DFT results

| Crystal | Symmetry | Case | Theory | Remark | Result | experiment |
|---|---|---|---|---|---|---|
| HgCs$_{2}$GeBr$_{6}$ | P4/mmm, tetragonal | - | PBEsol | - | lattice constant a 5.485 Å; lattice constant c 22.19 Å; density 5.066 g/cm³; mean distance to the nearest neighbour 2.947 Å; shortest distance from Hg to its first shell of neighbours 2.744 Å; longest distance from Hg to its first shell of neighbours 2.922 Å | - |
| GaScYN$_{3}$ | Imm2, orthorhombic | - | PET-OMat-S+D3(BJ) (machine-learned potential) | - | lowest optical phonon at the zone centre (negative if imaginary) -161.2 cm⁻¹ | - |
| TaCSi | Fdd2, orthorhombic | at 1.5 GPa | revTPSS | - | density of states within about 0.2 eV of the Fermi level 0.433 states/eV per atom | - |
| MgPbO3 | R3c | - | PBE | doubtful: it includes the strain energy of another functional's geometry | formation energy -1.56 eV/atom | - |
| Ga$_{2}$InScO$_{6}$ | R3, rhombohedral | - | PBEsol | - | mean electron effective mass 0.29 m_e | - |
| Cu$_{3}$Mg$_{3}$As$_{4}$ | P$\bar{4}$3m, cubic | - | PBE | - | formation energy -0.13 eV/atom | - |
| hexagonal dilithium peroxide | - | - | PBEsol | - | lattice constant a 3.125 Å; lattice constant c 7.558 Å; density 2.383 g/cm³; mean distance to the nearest neighbour 1.787 Å | a = 3.142, c = 7.65 Å (experimental geometry quoted from Föppl), density = 2.31 g/cm³ (hexagonal, 298 K) |
| InSc$_{6}$YN$_{8}$ | Cmmm, orthorhombic | biaxially strained by +1.5% in the (001) plane | vdW-DF-cx | - | hole mass (harmonic mean over directions) 0.376 m_e; energy relative to the unstrained cell 7.203 meV/atom; mean in-plane stress, positive in tension 6.292 GPa | - |
| Ni$_{3}$RuSi$_{4}$ | Pm, monoclinic | - | LDA | doubtful: it includes the strain energy of another functional's geometry | formation energy -0.58 eV/atom | - |
| V$_{2}$TiHfO$_{8}$ | Cmm2, orthorhombic | biaxially strained by +2% in the (010) plane | PBEsol | - | net magnetic moment 0.17 μB/atom | - |
| InAlP2 | P-4m2 | +0.8% biaxial strain in the (001) plane | PW91 | - | energy relative to the unstrained cell 0.972 meV/atom; mean in-plane stress, positive in tension 0.807 GPa | - |
| zinc-blende ZnSe | - | biaxially strained by +2% in the (001) plane | HSE06@PBE | - | calculated band gap 2.19 eV | unstrained ZnSe (zincblende, F-43m): band gap = 2.67 eV |
| Pd2Au2In3Sn | Amm2 | -1.2% uniaxial strain along [001] | PBEsol | - | volume 19.5 Å³/atom | - |
| CuCdPdEu | F$\bar{4}$3m, cubic | - | PBE | - | mean Fermi velocity 6.707 10⁵ m/s; largest spin moment on one atom 6.947 μB | - |
| In$_{2}$NCl | Pmn2$_{1}$, orthorhombic | - | LDA | - | formation energy -0.36 eV/atom | - |
| orthorhombic lithium copper nickel oxide (LiCuNiO2) | #62 | - | r2SCAN | - | net magnetic moment 0.40 μB/atom | - |